Computed values

HSE06 hybrid DFT gives rhombohedral ScNb6Cl18 (R-3) a calculated least direct gap of 0.73 eV.
G0W0 from r2SCAN gives matlockite-type LaOCl (on the r2SCAN structure) a calculated least direct gap of 6.49 eV.
GW (G0W0 from r2SCAN) predicts that tetragonal BiCuOSe (P4/nmm) has a calculated least direct gap of 1.13 eV, a calculated band gap with spin-orbit coupling of 0.70 eV and a calculated least direct gap with spin-orbit coupling of 0.70 eV. In experiments on it, the band gap is 0.8 eV (ZrSiCuAs type, approximate).
G0W0 from HSE06 gives kesterite Cu2ZnGeS4 (I-4) (on the r2SCAN structure) a calculated least direct gap of 2.25 eV. When Cu2ZnGeS4 (I-4) is measured, the band gap is 2.25 eV (single crystal, spectroscopic ellipsometry at room temperature).
GW (G0W0 from r2SCAN) predicts that orthorhombic Al2VO5 (Cmcm) has a calculated least direct gap of 1.11 eV, a calculated band gap with spin-orbit coupling of 1.11 eV, a quasiparticle weight at valence top of 0.60 and a quasiparticle weight at conduction bottom of 0.61.
G0W0 from r2SCAN, plus r2SCAN's shift by spin-orbit coupling gives SrCrO4 (P21/c) (on the r2SCAN structure) a calculated least direct gap of 5.10 eV.
G0W0 from HSE06 gives n = 2 Ruddlesden–Popper Sr3Ti2O7 (on the r2SCAN structure) a calculated least direct gap of 4.36 eV.
GW (G0W0 from r2SCAN) gives tetragonal CuZn2AlSe4 (I-42m) a calculated least direct gap of 2.45 eV, a calculated band gap with spin-orbit coupling of 2.42 eV and a calculated least direct gap with spin-orbit coupling of 2.42 eV.
GW (G0W0 from HSE06) predicts that clinosafflorite (CoAs2) has a calculated least direct gap of 0.57 eV, a calculated band gap with spin-orbit coupling of 0.44 eV and a calculated least direct gap with spin-orbit coupling of 0.57 eV. Experimentally, it has a band gap of 0.35 eV (thermal gap, approximate).
GW (G0W0 from r2SCAN) gives tetragonal ordered Mg0.2Cd0.8O (I-4) a calculated least direct gap of 1.81 eV.
r2SCAN meta-GGA predicts that rhombohedral CaBi(BO3)2 (R-3) has a calculated least direct gap of 0.58 eV and a calculated band gap with spin-orbit coupling of 0.32 eV.
HSE06 hybrid DFT gives monoclinic Rb3Ag2CuCl8 (C2/m) a calculated least direct gap of 1.12 eV and a calculated band gap with spin-orbit coupling of 1.06 eV.
GW (G0W0 from HSE06) predicts that tetragonal AgCuZnSnTe4 (I-4) has a calculated least direct gap of 0.65 eV.
G0W0 from PBE gives orthorhombic CsVO3 (Pbcm) (on the r2SCAN structure) a calculated least direct gap of 5.45 eV.
G0W0 from r2SCAN gives orthorhombic CsCuZrS3 (Cmcm) (on the r2SCAN structure) a calculated least direct gap of 1.73 eV. As measured, it has a band gap of 1.42 eV (diffuse reflectance).
revTPSS predicts that cubic ErPdSb (F-43m) (remark: 4f levels left out) has a calculated least direct gap of 0.97 eV.